Calculated properties

As measured, ZnO (P63mc) has a band gap of 3.2 eV (300 K). HSE predicts that ZnO (P63/mmc) has a computed Eg^dir of 2.60 eV.
HSE gives Y7O7Te2Cl2F (R3m) a computed Eg^dir of 1.52 eV and a computed Eg (with SOC) of 1.18 eV.
HSE predicts that Zn11Sn3Ge4Sb2Te10 (I-4m2) has a computed Eg^dir of 0.29 eV and a computed Eg (with SOC) of 0.20 eV.
HSE gives Ra2BaWO6 (Fm-3m) a computed Eg^dir of 4.10 eV.
HSE predicts that MgInAsTe (Pmn21) has a computed Eg^dir of 1.58 eV.
r²SCAN gives NaGa3Si2N6 (P31m) a computed Eg^dir of 3.38 eV.
r2SCAN+rVV10 predicts that Mn3AlAs3 (P42/mnm) has a computed Eg^dir of 0.66 eV.
HSE predicts that CaTi4O9 (P4/n) has a computed Eg^dir of 4.37 eV.
r²SCAN gives BiGaO3 (Cmcm) a computed Eg^dir of 3.10 eV.
HSE predicts that GeSi3O8 (P3221) has a computed Eg^dir of 7.03 eV.
HSE predicts that MnS2 (P-3m1) has a computed Eg^dir of 1.04 eV.
HSE gives ThTc2O6 (Pnma) a computed Eg^dir of 2.63 eV.
r2SCAN+U predicts that Ni7O8 (Cmmm) has a computed Eg^dir of 1.06 eV.
Measurements on LuMnO3 (P63cm) find a smallest direct gap of 1.5 eV (film, direct Tauc plot). HSE predicts that LuMnO3 (Pnma) has a computed Eg^dir of 2.85 eV.
HSE predicts that zinc-blende Ge0.5Si0.5 has a computed Eg^dir of 2.62 eV.
HSE predicts that Ca3PaHf3TaO14 (R-3m) has a computed Eg^dir of 4.59 eV.